Computed values

crystal, symmetry, system, functional, remark, result, measured
BiGe2S5Sb, #156, "freestanding sheet, 1-layer-thick film", r2SCAN+rVV10, doubtful, ionization potential 5.9 eV, -
O5TaV(010) slab, #11, 9.3 Å thick film, DFT-PBEsol, -, ionization potential 6.4 eV, -
CoNi3Si8, Pmmm, "neutral Co-on-Ni antisite (site 2 of 2), 24-atom cell, from the pure elements", SevenNet-l3i5 (machine-learned potential), -, formation energy -0.4 eV, -
InTe(101) slab, #140, 8.1 Å thick film, WC, doubtful: it includes the strain energy of another functional's geometry, surface energy 0.5 J/m², -
GaIn3P4(010) slab, #8, 4.1 Å thick film, r2SCAN+rVV10, -, computed band gap 2.1 eV, "In0.75Ga0.25P (P63mc): band gap = 1.6 eV (nanostructure, 10 K, photoluminescence assigned to band-to-band emission)"
InGa3As2Sb2, P3m1, "neutral Sb-on-As antisite (next to 3 Ga and 1 In), under +1.6% of biaxial strain in the (0001) plane, 32-atom cell, from the pure elements", MACE-MPA-0 (machine-learned potential), -, formation energy 0.1 eV, -
GaLiSe2, #160, -, DFT-PBE, without LO-TO splitting, highest zone-center phonon frequency 407 cm⁻¹, -
Ge3O8Si, #5, "In atom occupying a Ge lattice site (site 2 of 2), sublattice concentration 1/6", PW91, -, computed widest gap near the Fermi level 3.407 eV; computed gap between filled and empty levels 0.000 eV, -
NiAg3, Pm-3m, -, DFT-PBE, -, formation energy 0.2 eV per atom, -
TaSnS2Se2, Pm, -, PBE+D3(BJ), -, volume 23 Å³ per atom, -
Cd6MgS3Se5Zn, #8, -, PET-OMat-S (machine-learned potential), -, transverse speed of sound in a polycrystal 1.892 km/s; elastic Debye temperature 210.2 K, -
Be4NiSi, #216, "Al atom occupying a Be lattice site, sublattice concentration 1/16", DFT-PBEsol, -, lattice constant a 6.043 Å; mean distance from the doped site to its 6 nearest neighbours 2.267 Å; change in volume per atom 5.589 %, -
HfO4Zr(010) slab, #11, 3.6 Å thick film, DFT-PBEsol, -, electron affinity 2.5 eV, -
As5Bi3, #160, "Ge atom occupying an As lattice site (next to 3 Bi), 5% Ge substitution", DFT-PBE, "doubtful: differences from other cells or methods may come from unequal k-meshes, smearings or other settings", lattice constant c 11.44 Å; mean distance from the doped site to its 3 nearest neighbours 2.815 Å; change in volume per atom 0.788 %, -
Al2As4Ga4PSb, #5, -, DFT-PBEsol, -, volume 23 Å³ per atom, -
baddeleyite (O2Zr), -, -, DFT-PBE, -, formation energy -3.5 eV per atom, "formation enthalpy = -3.78 eV/atom (monoclinic, 298 K)"
zinc-blende AlN(110) slab, -, 20.1 Å thick film, DFT-PBE, -, ionization potential 5.6 eV, "AlN (P63mc): ionisation energy = 9.5 eV (air-exposed epitaxial film, unchanged after sputter and anneal, synchrotron ARUPS)"
Ta2VC3, Immm, "(010) surface, 4.4 Å film", optB88-vdW, -, work function 3.8 eV, -
AlInO4Zn, #74, -, PBE+D3(BJ), doubtful: it includes the strain energy of another functional's geometry, formation energy -2.0 eV per atom, -
BiSb5Se9, -, freestanding sheet, DFT-PBEsol, -, electron affinity 5.0 eV, -
NNb(110) slab, #109, 5.1 Å thick film, BLYP, doubtful: it includes the strain energy of another functional's geometry, surface energy 2.2 J/m², -
AlAs(110) slab, -, 22.3 Å thick film, HSE06@PBE, -, ionization potential 5.7 eV, AlAs (F-43m): ionisation energy = 6 eV
TiO2, Pnma, "(010) surface, 7.5 Å film", DFT-HSE06, -, computed band gap 4.8 eV, bulk TiO2 (phase not stated): band gap = 3.04 eV
CeHgO3, R32, "neutral Hg vacancy, 30-atom cell", r2SCAN0, "doubtful: the moment doesn't fit the electron count, so bands are partly filled on this k-mesh", computed widest gap near the Fermi level 2.345 eV; computed gap between filled and empty levels 0.000 eV; net spin moment of the cell 1 μB; largest spin moment on one atom 0.365 μB, -
HfZr(11-20) slab, #187, 4.8 Å thick film, DFT-PBE, -, work function 3.3 eV, -
In, Im-3m, "(110) surface, 15.7 Å film", PET-OMat-S (machine-learned potential), -, surface energy 0.3 J/m², In (I4/mmm): mean surface energy = 0.6 J/m²
Nb2Se3Te, #156, "neutral vacant Se site (site 1 of 3), +1% biaxial (0001) strain, 24-atom supercell, elemental reference states", PET-OMAD-S (machine-learned potential), doubtful: it includes the strain energy of another functional's geometry, formation energy 2.9 eV, -
H2Cd2O2BrCl, P3m1, "(11-20) surface, 9.2 Å film", DFT-HSE06, -, computed smallest direct gap 3.994 eV, -
HfO8Si3, #12, "neutral vacant O site (site 3 of 3), 24-atom supercell, referenced to the pure elements", DFT-PBE, doubtful: it includes the strain energy of another functional's geometry, formation energy 5.7 eV, -
ThCu2H2, P6/mmm, "neutral Th vacancy, 30-atom cell", DFT-PBEsol, -, density of states within about 0.4 eV of the Fermi level 0.427 states/eV per atom, -
ZrTi3Si8, Cm, "neutral Ti vacancy (site 1 of 2), 24-atom cell", DFT-PBEsol, -, density of states within about 0.4 eV of the Fermi level 0.309 states/eV per atom, -
MgO6Sn3Zn2, #6, "neutral vacant Sn site (site 3 of 3), simulation box of 24 atoms", PBE+D3(BJ), -, mean outward shift of the defect site's first shell of neighbours 0.290 Å; largest shift of a host atom 0.894 Å, -